2H ε-GaSe: theory against experiment

Band gap
- calculated, DFT (r2SCAN): 1.29 eV
- calculated, GW (G0W0@PBE): 1.61 eV
- calculated, r2SCAN+D3(BJ): 1.29 eV
- calculated, DFT-PBE: 0.79 eV
- calculated, DD-RSH-CAM with spin-orbit coupling: 2.18 eV
- calculated, LDA+SOC: 0.54 eV
- calculated, DFT (LDA): 0.55 eV
- calculated, G0W0@r2SCAN: 1.90 eV
- calculated, r2SCAN+rVV10: 1.43 eV
- calculated, rVV10: 0.62 eV
- calculated, GW (G0W0@r2SCAN): 2.18 eV
- calculated, GW (G0W0@PBEsol): 1.57 eV
- calculated, hybrid DFT (HSE06): 1.84 eV
- calculated, PBE0: 2.31 eV
- measured: 2.01 eV (hexagonal layered, 300 K, photoluminescence)

C33
- calculated, r2SCAN+rVV10 and r2SCAN: 32 GPa
- calculated, PET-OMAD-S+D3(BJ) (machine-learned potential): 54.9 GPa
- calculated, PET-MAD-S 1.6+D3(BJ) (machine-learned potential): 36.68 GPa
- calculated, r2SCAN+rVV10: 32.3 GPa
- calculated, PBE+D3(BJ): 34.48 GPa
- calculated, DFT (LDA): 29.48 GPa
- measured: 34 GPa (295 K, ultrasound)

C13
- calculated, DFT (LDA): 12.16 GPa
- calculated, r2SCAN+rVV10: 10.3 GPa
- calculated, PBE+D3(BJ): 11.31 GPa
- calculated, PET-OMAD-S+D3(BJ) (machine-learned potential): 14.95 GPa
- calculated, PET-MAD-S 1.6+D3(BJ) (machine-learned potential): 10.36 GPa
- calculated, r2SCAN+rVV10 and r2SCAN: 10.3 GPa
- measured: 12 GPa (295 K, ultrasound)
- measured: 12.6 GPa (Brillouin scattering)
- measured: 12.2 GPa (Brillouin scattering)